Computed values

compound & space group & experiment & functional & remark & computed energy band gap [eV] \\
\hline
Cl$_{12}$La$_7$Mn & R$\bar{3}$, rhombohedral & - & DFT-HSE06 & - & 0.52 \\
I$_5$InRb$_4$ & I4, tetragonal & - & r2SCAN+rVV10 & - & 3.09 \\
KPaRb$_2$Se$_4$ & P2/m, monoclinic & - & DFT-HSE06 & - & 2.23 \\
Rb$_2$KTlI$_4$ & P2/m & - & r2SCAN+rVV10 & - & 3.83 \\
CoO$_6$TaTi & P4$_2$nm, tetragonal & - & DFT-HSE06 & - & 2.79 \\
Cu$_2$GaLa & R$\bar{3}$m, rhombohedral & - & DFT-r2SCAN & - & 0.00 \\
Al$_3$C$_3$Tm & P6$_3$/mmc, hexagonal & - & DFT-r2SCAN & 4f levels left out & 0.32 \\
AgBaGeMg$_2$ & I4mm, tetragonal & - & DFT-r2SCAN & - & 0.00 \\
Freon 13 & Cmc2$_1$, orthorhombic & - & DFT-HSE06 & - & 8.40 \\
Pd$_5$PtTi$_6$ & Cmmm, orthorhombic & - & DFT-r2SCAN & - & 0.00 \\
Ca$_3$Ni$_4$Si$_4$ & Immm, orthorhombic & - & DFT-r2SCAN & - & 0.00 \\
Cl$_6$K$_2$NaY & P2$_1$/c, monoclinic & - & DFT-HSE06 & - & 6.86 \\
C$_{24}$H$_{46}$Cl$_2$P$_2$Pd & P$\bar{1}$, triclinic & - & DFT-HSE06 & - & 4.17 \\
CaGa2Br6 & R3 & - & DFT-HSE06 & - & 4.09 \\
Cu$_2$HgS$_3$SnTe & Cm, monoclinic & - & DFT-HSE06 & - & 0.52 \\
C$_{11}$H$_{15}$N$_5$O$_2$ & P$\bar{1}$, triclinic & - & DFT-HSE06 & - & 4.39 \\
sodium lanthanum titanate & Pmn2$_1$, orthorhombic & - & DFT-r2SCAN & - & 2.58 \\
BiKO$_4$Ra & I4mm, tetragonal & - & DFT-r2SCAN & - & 1.40 \\
Si$_4$Sr$_3$ & Immm, orthorhombic & - & DFT-r2SCAN & - & 0.00 \\
CuHfLi$_2$O$_4$ & I$\bar{4}$m2, tetragonal & - & DFT-HSE06 & - & 2.91 \\
InLaPdPt & P$\bar{3}$m1, trigonal & - & DFT-r2SCAN & - & 0.00 \\
Hg$_3$S$_4$Tl$_2$ & C2/c, monoclinic & optical gap = 2.05 eV (at an unstated temperature) & DFT-HSE06 & - & 2.32 \\
Ge$_2$LaNiRh & I$\bar{4}$m2, tetragonal & - & DFT-HSE06 & - & 0.00 \\
La$_5$Sn$_2$ & C2/c, monoclinic & - & DFT-r2SCAN & - & 0.00 \\
CeCs$_2$La$_2$O$_6$ & C2/m, monoclinic & - & DFT-HSE06 & - & 4.29 \\
Ni$_2$Pt$_3$Zn$_4$ & C2/m, monoclinic & - & DFT-r2SCAN & - & 0.00 \\
Ag$_2$PtSr$_8$ & C2/m, monoclinic & - & DFT-r2SCAN & - & 0.00 \\
Ir$_4$Mn$_3$V & Pmmm, orthorhombic & - & DFT-r2SCAN & - & 0.00 \\
Cr$_3$F$_{12}$LiTl$_2$ & C2, monoclinic & - & DFT-HSE06 & - & 4.94 \\
GdP$_2$Rb$_2$S$_7$ & C2, monoclinic & - & r2SCAN+rVV10 & - & 2.37 \\
Na3MoN3 & Cc & - & DFT-HSE06 & - & 2.52 \\
15R-ZnS & R3m & ZnS (β (cubic)): band gap = 3.6 eV (direct) & DFT-HSE06 & - & 3.43 \\